Computed values

formula & symmetry & system & theory & remark & result & experiment \\
\hline
RhGa & Pm-3m & on the lattice of CoGa & WC & - & calculated energy band gap 0.00 eV & - \\
tetragonal In2Mn & P4/mmm & - & HSE03 & - & atomic volume 24.2 A^3/atom & - \\
tetragonal Au3Nb2Ta & P4/mmm & - & MACE-MPA-0 (machine-learned potential) & - & heat of formation -0.09 eV atom⁻¹ & - \\
rhombohedral ordered Cd0.75Mg0.25S0.25Te0.75 & R3m & - & DFT (r2SCAN) & - & atomic volume 32.3 A^3/atom & - \\
orthorhombic GaNaH2 & Cmcm & - & BLYP & - & calculated energy band gap 1.16 eV & - \\
ilmenite-type lithium metaniobate & - & - & hybrid DFT (HSE06) & - & wavenumber of the lowest-lying optical phonon at the Brillouin zone centre (negative if imaginary) 170.7 1/cm & - \\
cubic PtSTe & F-43m & - & PET-OMat-S (machine-learned potential) & - & atomic volume 26.0 A^3/atom & - \\
orthorhombic In4IrCuSr2 & Amm2 & - & DFT (LDA) & doubtful: it includes the strain energy of another functional's geometry & heat of formation -0.40 eV atom⁻¹ & - \\
cubic FeCo2Si & Fm-3m & uniaxial [001] strain of -3.6% & LAK & - & electronic DOS in a window of about ±0.2 eV centered on the Fermi energy 0.144 states/eV per atom; spin polarization near the Fermi level 91.30 %; maximum site-projected spin moment 3.116 μB & unstrained FeCo2Si (L2_1 full Heusler, Fm-3m): ordered moment 2.6 μB (for Fe, 300 K, XMCD at L2) \\
hexagonal NiMgP & P-6m2 & - & GAM & - & heat of formation -0.17 eV atom⁻¹ & - \\
Cs2Be2BrCl5 & Cm & - & optPBE-vdW & - & average electron effective mass 0.40 m_0 & - \\
hexagonal InKO2 & P6_3/mmc & (11-20) in-plane biaxial strain of -1% & MACE-MPA-0 (machine-learned potential) & - & atomic volume 14.9 A^3/atom & - \\
ZnSn3O4 & Pmm2 & - & rVV10 & - & atomic volume 18.4 A^3/atom & - \\
SnGeSSe3 & P3m1 & - & RPA@r²SCAN & - & heat of formation -0.32 eV atom⁻¹ & - \\
Pd & R-3m & - & DFT (PBEsol) & - & calculated energy band gap 0.00 eV & Pd (Fm-3m): band gap 0 eV (a metal, no gap) \\
Ba2ZnF6 & P-3m1 & +1.5% uniaxial strain along [0001], other dimensions held & DFT (r2SCAN) & - & calculated energy band gap 6.65 eV & - \\
tetragonal AgRu2Ta & I-4m2 & - & r²SCAN-L & - & atomic volume 15.5 A^3/atom & - \\
CsBe2BO3F2 & R32 & - & DFT (PBEsol) & - & atomic volume 13.5 A^3/atom & volume 13.58 Å³/atom (293 K, diffraction) \\
trigonal ordered Cs0.5Rb0.5ZnSb & P-3m1 & - & DFT (r2SCAN) & - & heat of formation -0.51 eV atom⁻¹ & - \\
cubic Ru2ZrSi & Fm-3m & uniaxial [001] strain of -3% & vdW-DF-cx & - & atomic volume 14.4 A^3/atom & - \\
GaAl5P5As & Cm & at 1 GPa & DFT (PBEsol) & - & static relative permittivity 11.0 & - \\
Zr4GaSnC2 & P-6m2 & - & DFT (PBEsol) & - & atomic volume 17.1 A^3/atom & - \\
orthorhombic SnCa2Sb2 & Immm & - & DFT (PBEsol) & - & electronic DOS in a window of about ±0.2 eV centered on the Fermi energy 0.367 states/eV per atom; GH 25.43 GPa; Hill-averaged Young's modulus 64.47 GPa; polycrystalline Poisson's ratio ν (Hill average) 0.268; isotropic aggregate VP 3.942 km s⁻¹; vt (polycrystal) 2.220 km s⁻¹ & - \\
rhombohedral Zr2B & R-3m & - & DFT (PBEsol) & - & electronic DOS in a window of about ±0.2 eV centered on the Fermi energy 0.599 states/eV per atom & - \\
TiNbTa4C6 & C2/m & - & HSE12 & - & calculated energy band gap 0.00 eV & - \\
orthorhombic aluminum orthoniobate (AlNbO4) & Cmmm & - & MACE-MPA-0 (machine-learned potential) & without LO-TO splitting & highest optical phonon frequency at Γ 781 1/cm & - \\
monoclinic ordered ZnSe0.8Te0.2 & C2/m & - & rev-vdW-DF2 & - & electronic DOS in a window of about ±0.2 eV centered on the Fermi energy 0.203 states/eV per atom & - \\
orthorhombic copper metagermanate & - & - & r²SCAN+rVV10 & not the ground state & heat of formation -1.40 eV atom⁻¹ & - \\
Zr3Pt4P4 & I-42m & - & hybrid DFT (HSE06) & - & calculated energy band gap 1.26 eV & - \\
Zn2P & Fm-3m & - & DFT (PBEsol) & without LO-TO splitting & highest optical phonon frequency at Γ 180 1/cm & - \\
YCuZn & Cmcm & - & hybrid DFT (HSE06) & doubtful: it includes the strain energy of another functional's geometry & heat of formation -0.32 eV atom⁻¹ & - \\
rhombohedral InKC2O6 & R-3 & - & DFT (r2SCAN) & - & lattice parameter along the a axis 4.962 Å; lattice parameter c 18.56 Å; calculated density 3.448 g/cm3; mean distance to the closest neighbouring atom 1.515 Å; minimum first-shell coordination distance d_min of K 2.714 Å; d_max from K to its first coordination shell 2.714 Å & - \\